Simulation summary

AlInPd in F-43m | GGA-PBE | density of states within about 0.2 eV of the Fermi level 0.386 states/eV per atom | mean Fermi velocity 11.21 10⁵ m/s | shear modulus (Hill average) 23.42 GPa | Young's modulus (Hill average) 64.80 GPa | elastic constant C11 122.9 GPa | elastic constant C12 77.29 GPa
STO (SrTiO3) in P4mm | SCAN | calculated smallest direct gap 2.676 eV; vs measured: SrTiO3 (perovskite, Pm-3m): smallest direct gap = 3.75 eV (ellipsometry)
calcium pyroniobate (Ca2Nb2O7) in Cmc2_1 | HSE06@PBE | calculated band gap 4.89 eV; vs measured: Ca2Nb2O7 (phase not stated): band gap = 4.3 eV (powder)
Ti2Ge in Fd-3m | LDA | volume 16.9 Å³ per atom
Zn2SeTe in P3m1 | GW (G0W0@LDA) | calculated smallest direct gap 1.170 eV; vs measured: ZnSe0.5Te0.5 (alloy, F-43m): band gap = 2.3 eV
TaZr2HfN4 in P4mm, cell parameters taken from HfZr2VN4 | LAK | density of states within about 0.2 eV of the Fermi level 0.322 states/eV per atom
sodium ferrite (NaFeO2) in C2/m, -1% biaxial strain parallel to (100) | LDA+U | magnetic moment 0.00 μB per atom; vs measured: unstrained NaFeO2 (R-3m): saturation moment per atom = 1.25 μB (in a saturating field, pulsed-field magnetization to 25 T)
PbSiGe2 in P3m1 | r²SCAN | density of states within about 0.2 eV of the Fermi level 0.099 states/eV per atom
Ga2PbTe4 in I-4m2 | SevenNet-0 (machine-learned potential) | formation energy -0.15 eV per atom
VTa3O10 in Pm | HSE | calculated smallest direct gap 3.076 eV
SrFeCO2 in P4/mmm | r2SCAN+rVV10 (remark: doubtful: it includes the strain energy of another functional's geometry) | formation energy -1.02 eV per atom
4H-silicon carbide in P6_3mc, under uniaxial strain of +1.6% in the [1-100] direction | GW (G0W0@PBE) | calculated smallest direct gap 4.209 eV; vs measured: unstrained SiC (cubic, F-43m): smallest direct gap = 6.0 eV (300 K)
GeSi7 in I-42m, cell parameters taken from SnSi7 | GGA-PBE | elastic Debye temperature 557.1 K
Zr2SeTe3 in P-3m1, P-3m1 order with 5% unlike pairs | PBE+D3(BJ) | formation energy -0.88 eV per atom
BaPbRu2O6 in P4/mmm | GGA-PBE | formation energy -1.34 eV per atom
Al3GaO6 in Pm | GGA-PBE (remark: doubtful) | hole mass (harmonic mean over directions) 2.372 m_e